Relaxed structures from a DFT study of interstitial Pd in SrBi2Ta2O9 (Cmc21)

They can include metastable forms and reference structures, such as a clean host or a free molecule. Learned potentials proposed many of the starting structures, and made any amorphous part.

A periodic cell (Bi16O72PdSr8Ta16, charge +2), relaxed in r2SCAN with forces of up to 0.21 eV/Å left:
113
Lattice="0 0 -11.1166 0 11.1055 -5.5583 12.5713 -2.7764 0" pbc="T T T"
O 10.386 8.424 -15.516
O 1.71 8.382 -15.395
O 6.321 8.404 -15.111
O 12.57 3.962 -14.077
O 3.961 7.336 -14.124
Ta 10.471 4.195 -14.024
O 8.609 4.538 -13.952
Ta 2.118 6.972 -13.993
Sr 0.006 9.721 -14.01
Bi 5.057 9.567 -13.56
Bi 7.483 6.729 -13.539
O 10.422 8.25 -12.754
O 10.48 2.713 -12.716
O 2.097 5.5 -12.716
O 1.675 2.733 -12.622
O 10.876 5.498 -12.6
O 1.722 8.303 -12.604
O 6.026 5.557 -12.421
O 6.144 2.737 -12.349
O 6.309 8.274 -12.32
O 8.64 1.047 -11.345
O 3.892 3.735 -11.349
O 0.004 4.408 -11.285
O 8.657 6.489 -11.324
O 12.54 7.212 -11.275
O 3.979 9.436 -11.285
Ta 10.514 1.346 -11.237
Sr 0.017 1.363 -11.197
Ta 2.084 4.16 -11.215
Sr 0.041 6.933 -11.226
Ta 10.568 7.014 -11.242
Ta 2.133 9.725 -11.218
Bi 8.745 4.331 -10.955
Pd 6.194 4.215 -10.949
Bi 4.958 7.206 -10.782
Bi 7.558 -1.233 -10.749
Bi 4.926 1.385 -10.712
O 2.095 0.073 -9.951
O 10.402 8.435 -9.958
O 10.499 2.832 -9.942
O 2.125 5.635 -9.929
O 10.865 5.584 -9.882
O 10.885 0.043 -9.839
O 1.693 2.821 -9.824
O 1.7 8.384 -9.843
O 6.157 2.791 -9.557
O 6.303 8.415 -9.556
O 6.252 0.043 -9.537
O 6.029 5.636 -9.54
O 8.699 4.538 -8.747
O 12.541 -1.638 -8.516
O 8.613 -0.951 -8.546
O 3.939 1.655 -8.51
O 12.562 3.93 -8.518
O 3.952 7.395 -8.487
Ta 10.464 -1.348 -8.449
Ta 2.076 1.398 -8.438
Sr 0.018 4.168 -8.415
Ta 10.586 4.175 -8.37
Ta 2.135 6.973 -8.439
Sr 0.013 9.746 -8.41
Bi 7.571 1.212 -7.961
Bi 7.468 6.718 -8.048
Bi 5.035 9.543 -7.967
Bi 4.949 3.949 -7.922
O 2.046 -0.076 -7.158
O 10.439 2.704 -7.163
O 2.119 5.495 -7.164
O 10.448 8.25 -7.191
O 10.869 -0.047 -7.052
O 1.71 2.738 -7.058
O 1.669 8.285 -7.055
O 10.874 5.51 -7.046
O 6.292 -0.087 -6.771
O 6.298 2.682 -6.759
O 6.255 5.41 -6.798
O 6.315 8.234 -6.786
O 8.618 1.017 -5.804
O 8.599 6.548 -5.838
O 3.949 9.358 -5.765
O 12.559 1.645 -5.742
O 3.942 3.783 -5.721
Ta 2.093 4.17 -5.656
Ta 10.424 6.963 -5.661
O 12.543 7.179 -5.708
Ta 2.09 9.706 -5.668
Sr 0.024 1.422 -5.642
Ta 10.47 1.369 -5.646
Sr 0.018 6.951 -5.601
Bi 7.54 -1.215 -5.198
Bi 5.029 1.488 -5.22
Bi 7.495 4.311 -5.233
Bi 5.022 7.136 -5.204
O 2.073 0.081 -4.386
O 10.441 2.853 -4.382
O 2.103 5.631 -4.373
O 10.865 0.056 -4.273
O 1.677 2.841 -4.275
O 10.811 5.611 -4.28
O 6.283 0.09 -3.991
O 6.256 2.858 -4.021
O 6.244 5.614 -4.026
O 12.548 -1.629 -2.972
O 3.928 1.765 -3.021
Ta 10.463 -1.361 -2.873
O 8.62 -0.919 -2.931
Ta 2.068 1.414 -2.883
Sr 0.009 4.206 -2.869
Bi 4.88 3.938 -2.628
Bi 7.553 1.202 -2.382
O 2.083 -0.069 -1.612
O 10.905 -0.054 -1.492
O 6.263 -0.061 -1.176

A periodic cell (Bi16O72PdSr8Ta16, charge +4), relaxed in r2SCAN with forces of up to 0.18 eV/Å left:
113
Lattice="0 0 -11.1166 0 11.1055 -5.5583 12.5713 -2.7764 0" pbc="T T T"
O 10.429 8.367 -15.488
O 1.737 8.356 -15.4
O 6.301 8.437 -15.175
O 8.6 4.526 -14.092
O -0.001 6.699 -14.086
O 3.977 7.329 -14.096
Ta 10.471 4.167 -14
Sr 12.543 6.919 -14.007
Ta 2.125 6.954 -14.005
Bi 5.084 9.701 -13.7
Bi 5.077 4.045 -13.61
Bi 7.611 6.735 -13.638
O 10.48 2.709 -12.698
O 2.14 5.506 -12.664
O 10.485 8.273 -12.703
O 1.801 2.724 -12.626
O 10.855 5.519 -12.63
O 1.699 8.274 -12.626
O 6.403 8.341 -12.502
O 6.279 5.529 -12.403
O 6.28 2.736 -12.28
O 3.985 9.361 -11.43
O 8.587 1.02 -11.32
Ta 1.979 4.084 -11.298
O 0.045 4.426 -11.257
O 8.591 6.556 -11.345
Ta 2.073 9.697 -11.271
O 0.037 9.921 -11.256
Sr 12.537 -1.443 -11.242
Ta 10.423 1.367 -11.223
Sr 12.541 4.188 -11.239
Ta 10.429 6.925 -11.228
Bi 5.087 7.448 -11.125
O 3.976 3.903 -11.039
Bi 7.555 -1.243 -10.802
Bi 7.492 4.362 -10.81
Bi 5.027 1.608 -10.741
O 10.877 0.022 -9.866
O 2.222 0.084 -9.917
O 1.667 2.769 -9.868
O 10.464 2.816 -9.923
O 10.845 5.584 -9.857
O 1.818 8.338 -9.852
O 10.464 8.378 -9.917
O 2.171 5.498 -9.821
O 6.279 8.455 -9.654
O 6.288 0.104 -9.577
Pd 4.161 5.374 -9.627
O 6.161 5.65 -9.65
O 6.291 2.889 -9.469
O 8.588 4.547 -8.564
O 0.018 6.721 -8.587
Ta 10.465 -1.381 -8.457
O 8.616 -0.997 -8.547
O 0.018 1.116 -8.527
Ta 10.417 4.193 -8.463
Ta 2.022 1.429 -8.434
Sr 12.536 1.416 -8.449
O 3.95 1.905 -8.428
Ta 1.975 7.01 -8.373
O 3.949 7.019 -8.445
Sr 12.543 6.979 -8.447
Bi 7.659 1.142 -7.967
Bi 7.474 6.719 -7.985
Bi 5.057 9.554 -7.959
Bi 5.069 3.711 -7.787
O 2.118 -0.062 -7.17
O 10.493 2.722 -7.156
O 10.88 -0.037 -7.085
O 1.634 2.748 -7.069
O 1.954 5.523 -7.097
O 10.889 5.508 -7.084
O 1.705 8.322 -7.054
O 10.51 8.277 -7.148
O 6.316 -0.103 -6.796
O 6.227 5.331 -6.85
O 6.299 8.213 -6.803
O 6.385 2.583 -6.662
O 3.938 3.786 -5.957
O 8.592 6.55 -5.852
O 8.619 0.99 -5.777
O 3.961 9.308 -5.769
Ta 10.472 1.379 -5.673
Ta 2.028 4.166 -5.672
O -0.001 4.384 -5.65
Ta 10.447 6.915 -5.685
O 0.021 9.938 -5.676
Sr 12.542 -1.416 -5.641
Sr 12.545 4.172 -5.616
Ta 2.111 9.743 -5.622
Bi 7.632 -1.177 -5.191
Bi 7.571 4.292 -5.172
Bi 4.959 7.153 -5.189
Bi 5.026 1.44 -5.096
O 2.162 0.038 -4.394
O 10.434 2.82 -4.367
O 10.845 0.022 -4.301
O 1.773 2.8 -4.298
O 2.165 5.573 -4.337
O 10.816 5.578 -4.299
O 6.304 0.075 -3.971
O 6.284 2.873 -3.964
O 6.257 5.609 -4.021
O 0.038 1.185 -2.957
O 3.992 1.705 -2.993
Ta 10.466 -1.363 -2.885
O 8.618 -0.983 -2.947
Ta 2.13 1.342 -2.932
Sr 12.555 1.385 -2.92
Bi 7.551 1.226 -2.38
O 2.113 -0.075 -1.597
O 10.891 -0.02 -1.506
O 6.239 -0.088 -1.218

A periodic cell (Bi16O72PdSr8Ta16, charge +4, atomic moments summing to 1.8 μB), relaxed in r2SCAN with forces of up to 0.14 eV/Å left:
113
Lattice="0 0 -11.1166 0 11.1055 -5.5583 12.5713 -2.7764 0" pbc="T T T"
O 10.379 8.481 -15.557
O 1.71 8.387 -15.397
O 6.334 8.38 -15.092
O 12.569 3.974 -14.078
O 3.963 7.341 -14.14
Ta 10.451 4.185 -14.027
O 8.588 4.513 -13.989
Ta 2.116 6.974 -13.99
Sr 0.008 9.714 -13.999
Bi 5.075 9.552 -13.575
Bi 7.469 6.706 -13.523
O 10.469 2.68 -12.761
O 10.409 8.218 -12.796
O 2.111 5.511 -12.707
O 1.775 2.756 -12.611
O 10.818 5.45 -12.562
O 1.734 8.31 -12.604
O 5.975 5.51 -12.453
O 6.072 2.745 -12.387
O 6.309 8.256 -12.312
O 8.636 1.044 -11.343
Ta 10.497 1.335 -11.259
O 0.032 4.412 -11.269
O 8.635 6.485 -11.31
Ta 10.553 7.031 -11.251
O 12.519 7.191 -11.288
Sr 0.045 1.384 -11.197
O 3.965 3.837 -11.218
Ta 2.09 4.181 -11.203
Sr 0.035 6.943 -11.228
O 3.974 9.401 -11.225
Ta 2.118 9.723 -11.214
Pd 6.068 4.195 -10.991
Bi 8.754 4.357 -10.858
Bi 4.914 7.274 -10.768
Bi 7.562 -1.25 -10.74
Bi 4.911 1.297 -10.716
O 10.435 2.946 -10.056
O 10.41 8.473 -9.987
O 2.121 0.074 -9.938
O 10.798 5.598 -9.873
O 2.103 5.653 -9.925
O 10.874 0.105 -9.81
O 1.718 2.823 -9.829
O 1.668 8.39 -9.843
O 6.141 2.787 -9.641
O 5.953 5.542 -9.586
O 6.236 0.017 -9.528
O 6.299 8.404 -9.545
O 8.677 4.529 -8.704
O 12.546 -1.635 -8.53
O 8.619 -0.947 -8.528
O 3.952 1.693 -8.49
O 12.54 3.936 -8.536
O 3.944 7.409 -8.537
Ta 10.48 -1.34 -8.444
Ta 2.08 1.403 -8.434
Sr 0.036 4.171 -8.416
Ta 2.123 6.991 -8.442
Sr 0.01 9.766 -8.407
Ta 10.594 4.181 -8.338
Bi 5.041 9.547 -7.962
Bi 7.635 1.16 -7.925
Bi 4.992 3.898 -7.871
Bi 7.512 6.745 -7.921
O 10.444 2.649 -7.228
O 2.098 5.521 -7.165
O 10.46 8.231 -7.23
O 2.052 -0.063 -7.138
O 1.704 2.746 -7.063
O 1.667 8.304 -7.058
O 10.887 -0.071 -7.032
O 10.871 5.493 -7.017
O 6.317 -0.12 -6.756
O 6.338 2.652 -6.76
O 6.257 5.404 -6.785
O 6.325 8.251 -6.757
O 8.601 6.59 -5.884
O 8.632 1.002 -5.824
O 3.954 3.815 -5.826
Ta 2.075 4.184 -5.669
O -0.001 4.426 -5.744
O 12.532 7.193 -5.702
O 3.961 9.367 -5.747
Ta 2.102 9.707 -5.662
Sr 0.041 1.421 -5.627
Ta 10.486 1.368 -5.644
Sr 0.026 6.963 -5.583
Ta 10.454 6.989 -5.646
Bi 7.553 -1.264 -5.189
Bi 5.053 1.405 -5.24
Bi 7.514 4.284 -5.221
Bi 4.998 7.132 -5.179
O 2.046 0.071 -4.374
O 10.442 2.891 -4.437
O 2.12 5.628 -4.371
O 10.869 0.084 -4.256
O 1.723 2.854 -4.282
O 10.785 5.651 -4.254
O 6.252 2.84 -4.06
O 6.3 0.067 -3.988
O 6.225 5.579 -4.019
O 3.952 1.722 -3.078
O 12.568 -1.587 -2.956
Ta 10.471 -1.356 -2.874
O 8.628 -0.904 -2.905
Ta 2.092 1.41 -2.885
Sr 0.034 4.204 -2.859
Bi 4.87 3.93 -2.742
Bi 7.554 1.189 -2.38
O 2.092 -0.052 -1.594
O 10.914 -0.059 -1.473
O 6.256 -0.052 -1.159

A periodic cell (Bi16O72PdSr8Ta16), relaxed in r2SCAN with forces of up to 0.21 eV/Å left:
113
Lattice="0 0 -11.1166 0 11.1055 -5.5583 12.5713 -2.7764 0" pbc="T T T"
O 10.474 8.416 -15.535
O 1.721 8.383 -15.4
O 6.328 8.4 -15.142
O 8.642 4.536 -14.127
O 0.015 6.722 -14.064
O 3.975 7.307 -14.12
Ta 10.488 4.184 -14.001
Ta 2.131 6.968 -14.006
Sr 0.016 9.721 -13.986
Bi 5.073 3.984 -13.635
Bi 7.587 6.77 -13.578
Bi 5.118 9.601 -13.602
O 10.468 8.234 -12.756
O 10.45 2.685 -12.744
O 2.117 5.485 -12.728
O 10.885 5.492 -12.616
O 1.738 8.286 -12.613
O 6.335 5.449 -12.449
O 6.376 8.292 -12.39
O 6.31 2.672 -12.343
O 3.746 3.408 -11.671
O 8.633 6.532 -11.373
O 8.622 0.998 -11.289
O 12.565 1.639 -11.314
Ta 2.005 4.143 -11.261
O 12.563 7.176 -11.297
O 3.967 9.445 -11.298
Sr 12.557 -1.422 -11.199
Ta 10.458 1.374 -11.223
Ta 10.47 6.931 -11.228
Sr 0.008 6.95 -11.204
Ta 2.093 9.729 -11.225
Bi 7.612 -1.266 -10.763
Bi 5.143 1.478 -10.768
Bi 7.528 4.371 -10.794
Bi 5.021 7.382 -10.809
Pd 4.647 4.676 -10.378
O 2.116 0.077 -9.952
O 10.478 2.859 -9.958
O 10.403 8.416 -9.983
O 2.033 5.623 -9.944
O 1.699 8.38 -9.857
O 10.893 0.06 -9.839
O 1.696 2.818 -9.842
O 10.873 5.606 -9.836
O 6.325 5.777 -9.616
O 6.334 0.004 -9.529
O 6.426 2.728 -9.462
O 6.344 8.52 -9.538
O 8.644 -1.044 -8.584
O 3.946 7.416 -8.587
O 0.001 1.145 -8.517
Ta 2.11 1.402 -8.452
O 3.972 1.717 -8.466
O 8.627 4.567 -8.525
O 0.009 6.718 -8.473
Ta 2.117 6.955 -8.455
Ta 10.494 -1.38 -8.448
Sr 0.006 4.191 -8.424
Ta 10.465 4.183 -8.447
Sr 0.012 9.705 -8.422
Bi 7.594 1.222 -7.995
Bi 7.565 6.759 -7.954
Bi 5.053 9.566 -7.953
Bi 4.994 3.844 -7.802
O 2.071 -0.071 -7.178
O 10.433 2.684 -7.191
O 2.197 5.479 -7.177
O 10.453 8.237 -7.196
O 10.863 -0.056 -7.057
O 1.714 2.739 -7.071
O 1.724 8.28 -7.056
O 10.869 5.492 -7.049
O 6.311 -0.079 -6.78
O 6.287 5.447 -6.785
O 6.305 8.232 -6.779
O 6.397 2.63 -6.682
O 0.021 4.429 -5.779
O 8.625 6.569 -5.771
O 3.971 9.366 -5.759
O 8.641 1.014 -5.691
Sr 0.006 1.373 -5.661
Ta 10.482 1.384 -5.668
O 3.949 3.747 -5.683
Ta 2.091 4.157 -5.661
Ta 10.481 6.928 -5.673
Ta 2.122 9.711 -5.676
O 0.004 9.948 -5.743
Sr 0.014 6.954 -5.645
Bi 7.623 -1.167 -5.18
Bi 5.063 1.494 -5.171
Bi 7.58 4.328 -5.219
Bi 5.054 7.09 -5.213
O 2.074 0.083 -4.397
O 10.511 2.856 -4.399
O 2.106 5.626 -4.387
O 10.908 0.051 -4.291
O 1.657 2.827 -4.29
O 10.874 5.61 -4.279
O 6.299 5.638 -4.051
O 6.323 0.119 -3.974
O 6.346 2.85 -3.987
O 12.538 -1.682 -2.998
O 8.643 -0.971 -3
O 3.924 1.76 -3.029
Ta 10.496 -1.378 -2.894
Ta 2.076 1.417 -2.891
Sr 12.547 1.428 -2.892
Bi 7.588 1.226 -2.412
O 2.106 -0.066 -1.617
O 10.869 -0.058 -1.496
O 1.53 2.712 -1.549
O 6.322 -0.085 -1.19

A periodic cell (Bi16O72PdSr8Ta16, charge +1, atomic moments summing to 0.9 μB), relaxed in r2SCAN with forces of up to 0.20 eV/Å left:
113
Lattice="0 0 -11.1166 0 11.1055 -5.5583 12.5713 -2.7764 0" pbc="T T T"
O 10.451 8.413 -15.528
O 1.715 8.381 -15.4
O 6.33 8.411 -15.125
O 8.639 4.535 -14.123
O 0.016 6.715 -14.069
O 3.972 7.323 -14.125
Ta 10.489 4.183 -14.003
Ta 2.128 6.966 -14.005
Sr 0.014 9.723 -13.991
Bi 5.101 9.593 -13.607
Bi 7.554 6.73 -13.543
O 10.457 2.687 -12.74
O 2.121 5.48 -12.733
O 10.458 8.24 -12.749
O 10.889 5.493 -12.618
O 1.739 8.285 -12.614
O 6.279 2.628 -12.381
O 6.327 5.369 -12.41
O 6.332 8.27 -12.366
O 3.754 3.445 -11.602
O 8.643 6.505 -11.366
O 8.611 1.011 -11.28
Ta 1.98 4.145 -11.258
O 0.007 4.424 -11.303
O 12.568 7.175 -11.299
O 3.972 9.428 -11.283
Sr 12.554 -1.427 -11.196
Ta 10.444 1.372 -11.225
Ta 10.481 6.936 -11.231
Sr 0.01 6.959 -11.212
Ta 2.08 9.73 -11.228
Bi 5.119 1.451 -10.828
Bi 7.662 4.368 -10.771
Bi 4.987 7.429 -10.774
Bi 7.619 -1.264 -10.741
Pd 4.811 4.695 -10.409
O 10.484 2.859 -9.964
O 2.145 5.608 -9.957
O 10.411 8.41 -9.976
O 2.115 0.078 -9.95
O 1.713 8.373 -9.86
O 10.895 0.059 -9.845
O 1.682 2.823 -9.835
O 10.886 5.606 -9.841
O 6.307 2.84 -9.594
O 6.4 5.782 -9.643
O 6.321 0.034 -9.539
O 6.335 8.532 -9.53
O 8.643 -0.99 -8.564
O 8.645 4.548 -8.557
O 3.957 7.421 -8.564
O 12.563 -1.635 -8.514
Ta 2.111 1.409 -8.451
O 3.961 1.747 -8.453
O 0.036 6.702 -8.514
Ta 10.495 -1.375 -8.446
Sr 0.001 4.18 -8.417
Ta 10.491 4.182 -8.449
Ta 2.122 6.958 -8.448
Sr 0.017 9.713 -8.422
Bi 7.577 1.214 -7.993
Bi 7.554 6.76 -7.935
Bi 5.044 9.571 -7.925
Bi 4.937 3.871 -7.767
O 2.083 -0.076 -7.177
O 10.469 2.69 -7.192
O 2.189 5.472 -7.183
O 10.449 8.24 -7.19
O 10.875 -0.051 -7.058
O 1.699 2.734 -7.064
O 10.885 5.493 -7.058
O 1.721 8.277 -7.056
O 6.313 -0.088 -6.779
O 6.276 5.436 -6.776
O 6.308 8.235 -6.763
O 6.339 2.637 -6.719
O 8.63 1.023 -5.759
O 0.022 4.428 -5.763
O 8.627 6.55 -5.778
Sr 0 1.376 -5.659
Ta 10.476 1.384 -5.673
O 3.945 3.741 -5.714
Ta 2.068 4.159 -5.658
Ta 10.482 6.928 -5.668
O 3.969 9.369 -5.749
Ta 2.115 9.712 -5.667
O -0.001 9.948 -5.735
Sr 0.012 6.954 -5.638
Bi 7.637 -1.167 -5.173
Bi 5.057 1.467 -5.176
Bi 7.585 4.328 -5.21
Bi 5.04 7.105 -5.193
O 2.07 0.08 -4.395
O 10.496 2.851 -4.399
O 2.116 5.628 -4.393
O 10.887 0.053 -4.297
O 1.669 2.827 -4.287
O 10.873 5.604 -4.281
O 6.332 0.121 -3.979
O 6.334 2.844 -4.013
O 6.287 5.627 -4.034
O 12.537 -1.669 -2.998
O 8.641 -0.976 -3.005
O 3.925 1.75 -3.02
Ta 10.494 -1.38 -2.89
Ta 2.075 1.413 -2.887
Sr 12.539 1.423 -2.898
Bi 5.055 3.946 -2.535
Bi 7.592 1.234 -2.425
O 2.099 -0.071 -1.616
O 10.87 -0.051 -1.496
O 1.542 2.712 -1.543
O 6.334 -0.091 -1.184

A periodic cell (Bi16O72PdSr8Ta16, charge +3, atomic moments summing to 0.9 μB), relaxed in r2SCAN with forces of up to 0.16 eV/Å left:
113
Lattice="0 0 -11.1166 0 11.1055 -5.5583 12.5713 -2.7764 0" pbc="T T T"
O 10.437 8.364 -15.487
O 1.733 8.349 -15.402
O 6.313 8.43 -15.189
O 12.57 3.926 -14.076
O 8.608 4.531 -14.077
O 3.979 7.32 -14.09
Ta 10.472 4.169 -13.996
Sr 12.549 6.926 -14.003
Ta 2.131 6.954 -14.004
Bi 5.103 9.705 -13.713
Bi 5.079 4.057 -13.62
Bi 7.627 6.729 -13.631
O 10.479 2.71 -12.694
O 2.13 5.499 -12.67
O 10.483 8.273 -12.7
O 1.773 2.718 -12.627
O 10.86 5.52 -12.625
O 1.701 8.271 -12.62
O 6.434 8.366 -12.513
O 6.283 5.529 -12.408
O 6.28 2.745 -12.295
O 8.593 6.571 -11.353
O 3.98 9.382 -11.416
O 8.59 1.018 -11.317
Ta 1.975 4.081 -11.3
O 0.032 4.418 -11.263
Ta 2.075 9.691 -11.263
Sr 12.538 -1.448 -11.233
Ta 10.426 1.365 -11.222
Sr 12.544 4.182 -11.235
Ta 10.429 6.925 -11.227
O 0.025 9.919 -11.248
O 3.963 3.896 -11.075
Bi 5.116 7.467 -11.127
Bi 7.568 -1.241 -10.807
Bi 7.468 4.334 -10.8
Bi 5.031 1.607 -10.724
O 10.879 0.023 -9.865
O 2.181 0.063 -9.918
O 1.675 2.767 -9.865
O 10.461 2.813 -9.919
O 10.838 5.577 -9.852
O 10.46 8.376 -9.915
O 2.124 5.514 -9.846
O 1.794 8.34 -9.846
Pd 4.127 5.407 -9.692
O 6.156 5.647 -9.654
O 6.299 8.481 -9.651
O 6.291 0.081 -9.58
O 6.317 2.844 -9.493
O 8.623 -0.994 -8.562
O 0.013 6.708 -8.567
Ta 10.47 -1.382 -8.456
O 0.007 1.125 -8.526
O 3.955 1.787 -8.459
Ta 10.414 4.187 -8.459
O 8.581 4.533 -8.54
O 3.939 7.056 -8.49
Ta 2.051 1.415 -8.434
Sr 12.548 1.4 -8.438
Ta 1.979 6.998 -8.374
Sr 12.54 6.972 -8.45
Bi 7.637 1.178 -7.979
Bi 7.476 6.713 -7.979
Bi 5.069 9.571 -7.976
Bi 5.027 3.749 -7.769
O 2.08 -0.069 -7.162
O 10.488 2.721 -7.153
O 10.876 -0.038 -7.08
O 1.669 2.744 -7.068
O 2.003 5.508 -7.097
O 10.885 5.504 -7.081
O 1.695 8.31 -7.054
O 10.501 8.275 -7.146
O 6.314 -0.085 -6.804
O 6.247 5.386 -6.785
O 6.301 8.225 -6.815
O 6.395 2.607 -6.656
O 8.624 1.003 -5.775
O 3.939 3.747 -5.812
O 8.602 6.562 -5.844
O 3.959 9.312 -5.779
Sr 12.546 -1.421 -5.652
Ta 10.48 1.379 -5.672
O 12.567 1.609 -5.67
Ta 2.053 4.152 -5.654
Ta 10.456 6.915 -5.683
O 0.015 9.932 -5.687
Sr 12.546 4.163 -5.613
Ta 2.113 9.733 -5.631
Bi 7.639 -1.151 -5.2
Bi 7.567 4.302 -5.199
Bi 4.993 7.137 -5.212
Bi 5.03 1.466 -5.114
O 2.146 0.037 -4.389
O 10.445 2.817 -4.359
O 10.851 0.018 -4.301
O 1.721 2.792 -4.288
O 2.141 5.572 -4.331
O 10.822 5.575 -4.296
O 6.314 0.094 -3.973
O 6.294 2.877 -3.963
O 6.266 5.611 -4.012
O 8.623 -0.977 -2.952
O 3.975 1.716 -3.004
Ta 10.468 -1.366 -2.885
O 0.024 1.167 -2.949
Ta 2.12 1.343 -2.932
Sr 12.548 1.391 -2.919
Bi 7.55 1.244 -2.388
O 2.108 -0.077 -1.597
O 10.888 -0.023 -1.504
O 6.254 -0.084 -1.225

A periodic cell (Bi16O72PdSr8Ta16, charge +3, atomic moments summing to 0.9 μB), relaxed in r2SCAN with forces of up to 0.11 eV/Å left:
113
Lattice="0 0 -11.1166 0 11.1055 -5.5583 12.5713 -2.7764 0" pbc="T T T"
O 10.372 8.478 -15.557
O 1.706 8.386 -15.392
O 6.336 8.373 -15.103
O 12.569 3.976 -14.069
O 3.961 7.33 -14.146
Ta 10.447 4.189 -14.02
O 8.591 4.513 -13.952
Ta 2.115 6.973 -13.988
Sr 0.009 9.718 -13.994
Bi 5.073 9.543 -13.556
Bi 7.478 6.689 -13.54
O 10.48 2.678 -12.759
O 10.408 8.217 -12.792
O 2.109 5.514 -12.695
O 1.78 2.756 -12.601
O 10.831 5.452 -12.556
O 1.739 8.311 -12.598
O 5.972 5.529 -12.481
O 6.047 2.725 -12.413
O 6.322 8.252 -12.306
O 8.634 1.058 -11.338
Ta 10.494 1.338 -11.255
O 0.036 4.411 -11.257
O 8.643 6.476 -11.31
O 12.517 7.19 -11.279
O 3.985 9.455 -11.26
Sr 0.043 1.385 -11.189
O 3.977 3.883 -11.188
Ta 2.103 4.18 -11.197
Sr 0.044 6.943 -11.22
Ta 10.561 7.026 -11.245
Ta 2.141 9.722 -11.21
Pd 6.089 4.176 -11.021
Bi 8.724 4.353 -10.851
Bi 4.96 7.197 -10.768
Bi 7.565 -1.261 -10.747
Bi 4.924 1.306 -10.703
O 10.432 2.953 -10.055
O 10.407 8.475 -9.987
O 2.094 0.066 -9.935
O 2.102 5.65 -9.909
O 10.814 5.608 -9.857
O 10.871 0.109 -9.805
O 1.733 2.821 -9.819
O 1.697 8.388 -9.832
O 6.145 2.775 -9.619
O 6.046 5.592 -9.603
O 6.244 0.007 -9.535
O 6.297 8.414 -9.546
O 8.682 4.537 -8.697
O 12.535 -1.627 -8.53
O 8.616 -0.946 -8.537
O 3.955 1.62 -8.487
O 12.544 3.927 -8.532
O 3.957 7.388 -8.48
Ta 10.474 -1.342 -8.442
Ta 2.091 1.394 -8.429
Sr 0.043 4.161 -8.402
Ta 2.14 6.983 -8.428
Sr 0.016 9.767 -8.406
Ta 10.603 4.183 -8.341
Bi 4.968 3.937 -7.951
Bi 7.497 6.739 -7.992
Bi 5.036 9.544 -7.975
Bi 7.618 1.179 -7.94
O 10.443 2.652 -7.229
O 10.451 8.226 -7.229
O 2.022 -0.065 -7.134
O 1.72 2.743 -7.053
O 2.107 5.512 -7.147
O 1.656 8.297 -7.051
O 10.874 -0.076 -7.026
O 10.879 5.487 -7.011
O 6.314 -0.109 -6.768
O 6.317 2.684 -6.785
O 6.255 5.411 -6.82
O 6.323 8.249 -6.772
O 8.602 6.57 -5.887
O 8.627 1.022 -5.829
O 12.553 1.643 -5.744
O 3.953 3.791 -5.713
Ta 2.105 4.169 -5.653
O 12.528 7.193 -5.703
O 3.951 9.361 -5.748
Ta 2.094 9.707 -5.662
Sr 0.036 1.421 -5.628
Ta 10.488 1.372 -5.641
Sr 0.026 6.95 -5.574
Ta 10.441 6.984 -5.648
Bi 5.034 1.448 -5.258
Bi 7.501 4.284 -5.289
Bi 7.543 -1.244 -5.196
Bi 5.007 7.138 -5.203
O 2.033 0.071 -4.369
O 10.44 2.896 -4.431
O 2.098 5.623 -4.357
O 1.68 2.848 -4.269
O 10.857 0.085 -4.249
O 10.785 5.652 -4.247
O 6.267 2.843 -4.072
O 6.234 5.573 -4.053
O 6.287 0.08 -3.994
O 3.938 1.732 -3.102
O 12.557 -1.591 -2.941
Ta 10.463 -1.358 -2.871
O 8.622 -0.908 -2.902
Ta 2.088 1.415 -2.885
Sr 0.029 4.208 -2.854
Bi 4.886 3.958 -2.773
Bi 7.533 1.2 -2.392
O 2.09 -0.053 -1.594
O 10.908 -0.061 -1.465
O 6.257 -0.059 -1.164
